ordered GeS0.25Se0.75 (space group P21, No. 4), +2.4% uniaxial deformation along [010], cell otherwise fixed / rev-vdW-DF2 / mean nearest-neighbor separation: 2.546 angstrom / d_min(Ge–first shell): 2.462 angstrom / longest Ge bond length in the first coordination shell: 2.621 angstrom
ordered Si0.5Ge2.5N4 (space group Pm, No. 6), -0.8% (001) biaxial strain / LAK / theoretical band-gap energy: 3.45 eV
TiNbS4 (space group P21/c, No. 14) / PET-OMat-S (machine-learned potential) / bulk elastic modulus: 68 GPa
Ti3NbCo8 (space group R3m, No. 160) / GGA-PBE (remark: doubtful: it includes the strain energy of another functional's geometry) / E_f: -0.25 eV per atom
SrNiV3O8 (space group R-3m, No. 166) / PBE+U / maximum local spin moment: 1.770 μ_B
Ni2InSn (space group Fm-3m, No. 225) / GGA-PBE / electronic DOS in a window of about ±0.2 eV centered on the Fermi energy: 0.336 states/eV per atom / average band velocity magnitude at E_F: 7.834 10⁵ m/s
LaYFe2O6 (space group P4/mmm, No. 123) / GGA-PBEsol (remark: doubtful: it includes the strain energy of another functional's geometry) / E_f: -2.58 eV per atom
α-lead difluoride (space group Pnma, No. 62) / GGA-PBE / volume per atom: 17.0 Å^3/atom [measured: volume = 15.91 Å³/atom (diffraction)]